DFT results

Crystal, Symmetry, Case, expt., Method, Remark, Result
As1 Be1 Na1, No. 194, "(11-20)-oriented surface, slab thickness = 7.6 Å", -, BLYP, -, ionisation energy 4.27 eV
O8 Sn1 Ti3, No. 71, "nitrogen incorporated on the oxygen sublattice (site 1 of 3), with 12.5% nitrogen", -, PBEsol, -, total spin moment per cell 1 μB; highest spin magnetic moment among all atomic sites 0.588 μB
Ba3 Hf2 O9 Zr1, No. 123, -, -, PBEsol, -, length of lattice vector a 4.165 Å; cell length c 12.50 Å
Au1 Ni1 Sn2, No. 164, "(11-20)-oriented surface, slab thickness = 4.2 Å", -, PBE, -, mean nearest-neighbour distance 2.586 Å; film thickness measured between the outermost atomic centers 2.903 Å; shortest interatomic contact 2.556 Å
GaAlN2, Cm, "neutral Al interstitial, 36-atom cell", -, PBEsol, -, maximum displacement of a host atom from its unrelaxed position 1.124 Å
Cr1 Na1 Se2, No. 166, -, -, PBEsol, -, theoretical maximum bandgap in the neighbourhood of the Fermi energy 0.734 eV; theoretical energy gap between occupied and unoccupied states 0.734 eV
Cd1 Hg1 S1 Se1, No. 156, -, -, Stillinger-Weber (force field), -, single-crystal elastic constant C44 25.11 GPa; Poisson's ratio (Hill) 0.297; longitudinal wave speed cL in a polycrystal 3.801 km s⁻¹; polycrystalline transverse sound velocity 2.042 km s⁻¹; Debye characteristic temperature from elastic data 228.1 K
Hf4 S3 Se1 Te4, -, "neutral selenium-on-tellurium antisite (site 1 of 2) in a sheet, 36-site supercell", -, PBE, doubtful, E_vac − EF 4.60 eV
Ge1 N2 O1 Si1, No. 4, "(0 0 1)-oriented surface, slab thickness = 14.4 Å", -, HSE06@PBE, -, ionisation energy 7.46 eV
Fe1 Ni2 Pt1, No. 65, "neutral iron vacancy, 32-atom simulation cell, with respect to the elemental phases", -, PBEsol, -, E_f 1.37 eV
O9 Pb3 Sn2 Zr1, No. 38, -, -, MACE-MPA-0 (machine-learned potential), -, atomic volume 14.7 Å³/atom
tetragonal CsPb2Br5, I4/mcm, "Ba substituting for Cs, 1 in 4", "undoped CsPb2Br5 (tetragonal layered, I4/mcm): optical gap 3.54 eV (powder, solid-state electronic absorption)", HSE06, -, theoretical maximum bandgap in the neighbourhood of the Fermi energy 3.474 eV; theoretical energy gap between occupied and unoccupied states 0.000 eV; total spin moment per cell 1 μB; highest spin magnetic moment among all atomic sites 0.314 μB